Simulation summary

orthorhombic Al4GaP5 (space group Imm2, no. 44), (100) surface, 7.7 Å thick film
functional: HSE06@PBE
calculated min. direct gap: 2.130 eV

3R-MoSSe (space group R3m), sheet, 3 layers
functional: LDA
calculated min. direct gap: 0.500 eV

orthorhombic InN5Sc3Y (space group Imm2, no. 44), (010) surface, 4.6 Å thick film
functional: optB88-vdW
calculated min. direct gap: 1.153 eV

orthorhombic O2Si (space group Pna2_1, no. 33), (010) surface, 7.0 Å thick film
functional: PBEsol
calculated min. direct gap: 3.660 eV
experiment: bulk O2Si (P42/mnm): optical gap = 8.75 eV (single crystal, 290 K, optical absorption threshold)

diamond cubic Si (space group Fd-3m)
functional: HSE06
calculated min. direct gap: 3.319 eV
experiment: smallest direct gap = 3.35 eV (diamond structure, at Gamma point)

monoclinic S3Se2Zn5 (space group C2, no. 5)
functional: PBEsol
calculated min. direct gap: 1.700 eV

hexagonal BN (space group P-6m2, no. 187), 2D form, 4L
functional: GLLB-SC
calculated min. direct gap: 7.570 eV
experiment: BN (hexagonal (layered), P63/mmc): smallest direct gap = 6.42 eV (film, 300 K, photocurrent excitation spectroscopy)

monoclinic GeO4Si (space group P2_1, no. 4)
functional: PBE
calculated min. direct gap: 4.756 eV

SnF4 (space group I4/mmm), sheet, 2 layers
functional: HSE06@PBE
calculated min. direct gap: 6.119 eV

trigonal LiNbO3, (11-20) surface, 10.3 Å thick film
functional: HSE06@PBE
calculated min. direct gap: 5.052 eV
experiment: bulk LiNbO3 (R3c): smallest direct gap = 3.8 eV (single crystal, optical absorption)

monoclinic In4SSe3 (space group Pm, no. 6)
functional: PBE+D3(BJ)
calculated min. direct gap: 0.380 eV

trigonal BiI6Sb (space group P312, no. 149)
functional: LDA
calculated min. direct gap: 1.762 eV